rhombohedral SiAsSe3 (R-3)
functional: r2SCAN with the gap of HSE06, with independent particles
film's extinction coefficient k at 365 nm: 1.88
film's refractive index n at 365 nm: 3.91

Sc4CO3 (Pm-3m)
functional: DFT-r2SCAN
magnetic moment: 0.00 μB per atom

Ti2O3(TeO3) (P1)
functional: r2SCAN+rVV10
calculated band gap: 2.39 eV

hexagonal TaOCl3 (P6_3/m)
functional: r2SCAN+rVV10
formation energy: -2.02 eV per atom
experimental value: TaOCl3 (phase not stated): formation enthalpy = -213.3 kcal/mol (298 K)

LiSAF (LiSAF)
functional: DFT-r2SCAN
shear modulus: 32 GPa
Young's modulus: 82 GPa
experimental value: Young's modulus = 109 GPa (trigonal, 300 K)

tetragonal SmNi2Si2 (I4/mmm)
functional: DFT-PBEsol
volume: 15.0 Å³ per atom
experimental value: volume = 15.30 Å³/atom (diffraction)

monoclinic KInSb4 (C2)
functional: DFT-HSE06
calculated band gap: 1.51 eV

wurtzite GeSi (P6_3mc), temperature: 300
functional: DFT-r2SCAN
lattice thermal conductivity in its best direction at 300 K by the Boltzmann equation in r2SCAN: 118.38 W/(m K)
mean lattice thermal conductivity with one isotope of each element at 300 K by the Boltzmann equation in r2SCAN: 159.09 W/(m K)
share of the heat-carrying phonons' scattering that is by four-phonon collisions at 300 K by the Boltzmann equation in r2SCAN: 11.8 %
free path beyond which half of the heat is carried at 300 K by the Boltzmann equation in r2SCAN: 721.1 nm
lattice thermal conductivity along a at 300 K by the Boltzmann equation in r2SCAN: 118.38 W/(m K)
lattice thermal conductivity along b at 300 K by the Boltzmann equation in r2SCAN: 118.38 W/(m K)

tetragonal ZnNiMnF6 (P4_2nm)
functional: r2SCAN+U
magnetic moment: 0.33 μB per atom

rhombohedral Mg3GeSb4(BF4)4F18 (R-3)
functional: r2SCAN+rVV10
volume: 12.5 Å³ per atom

orthorhombic Sr2Ru2O7 (Cmc2_1)
functional: derived from displacements and Berry phases for the dielectric response (r2SCAN)
mean frequency of the polar vibrations: 64 cm⁻¹

monoclinic BaSr5O6 (C2/m)
functional: DFT-r2SCAN
calculated band gap: 3.44 eV